Calculated properties

According to PET-MAD-S 1.6 (machine-learned potential), HfAgScS<sub>4</sub> [Imma, #74] has an isotropic shear modulus μ (Hill approximation) of 24.83 GPa, a Young's modulus E in the Hill approximation of 66.91 GPa, a Voigt-Reuss-Hill Poisson ratio ν<sub>VRH</sub> of 0.348, a longitudinal sound velocity v<sub>l</sub> (polycrystalline) of 4.615 km/s, a transverse sound velocity v<sub>t</sub> of the polycrystalline aggregate of 2.231 km/s and a Debye temperature (elastic) of 267.0 K.
According to HSE06, beta-tin [I4<sub>1</sub>/amd, #141] has a computed E<sub>gap</sub> of 0.00 eV. As measured, Sn (I41/amd) has a band gap of 0 eV (a metal, no gap).
At the r2SCAN level, GeSb2Se2Te2 [R-3m] shows a computed E<sub>gap</sub> of 0.00 eV.
According to optB88-vdW, SnCdCu<sub>2</sub>S<sub>2</sub>Se<sub>2</sub> [Pc, #7] (remark: doubtful: it includes the strain energy of another functional's geometry) has a ΔE relative to the Fmm2 configuration of -2.158 meV per atom.
At the r2SCAN level, In<sub>6</sub>N<sub>5</sub>As [P31m, #157] (ε_[11-20] = -1.6%, uniaxial) shows a computed E<sub>gap</sub> of 0.00 eV.
At the r2SCAN level, TlRhRuTi [F-43m, #216] shows a computed E<sub>gap</sub> of 0.00 eV.
According to LAK, Ni<sub>3</sub>PdTi<sub>2</sub>HfAs<sub>4</sub> [Pm, #6] (remark: doubtful: it includes the strain energy of another functional's geometry) has a heat of formation of -0.67 eV atom⁻¹.
According to PET-OMat-S (machine-learned potential), Al<sub>2</sub>In<sub>3</sub>Sb<sub>2</sub>As<sub>3</sub> [Imm2, #44] (+3% equibiaxial strain in (010)) has an elastic strain energy of 14.92 meV per atom and an average of the two in-plane principal stresses (tension taken as positive) of 2.640 GPa.
At the AM05 level, SnIn<sub>2</sub>Ni<sub>5</sub> [I4/mmm, #139] shows an electronic DOS in a window of about ±0.2 eV centered on the Fermi energy of 0.648 states/eV per atom.
According to r2SCAN, CoNi<sub>6</sub>Si<sub>7</sub> [P4/mmm, #123] (remark: without LO-TO splitting) has a highest phonon wavenumber at q = 0 (without LO–TO splitting) of 385 cm⁻¹.
According to M06-2X, YP5 [P21/m] has a computed E<sub>gap</sub> of 2.76 eV.
At the r²SCAN+D3(BJ) level, C<sub>4</sub>H<sub>12</sub>Si [Pnma, #62] (at 6 GPa) shows a harmonic mean of the directional hole effective masses of 1.344 m0.
At the PBEsol level, barium titanium selenide [P6<sub>3</sub>/mmc, #194] (ε_[0001] = -2%, uniaxial) shows an elastic strain energy of 2.905 meV per atom and a σ<sub>uniaxial</sub> (tensile > 0) of -1.874 GPa.
According to TASK, C6H12O6Re2S2 [P-1] (at 8 GPa) (remark: doubtful) has a harmonic mean of the directional hole effective masses of 3.270 m0.
According to rev-vdW-DF2, Ca2TeCl2 [P-3m1] has an isotropic shear modulus μ (Hill approximation) of 15.54 GPa, a Young's modulus E in the Hill approximation of 40.97 GPa, a C<sub>11</sub> of 62.22 GPa, a C<sub>12</sub> of 28.82 GPa and a C<sub>13</sub> of 34.33 GPa.
At the r2SCAN level, Ge<sub>3</sub>Bi<sub>2</sub>Te<sub>6</sub> [R-3m, #166] (shear strain of +5.4% between the [1-100] and [0001] directions) shows a computed smallest valence-to-conduction band gap at the same k-point of 0.718 eV. In the lab, unstrained Ge3Bi2Te6 (R-3m) shows a band gap of 0.24 eV (0 K).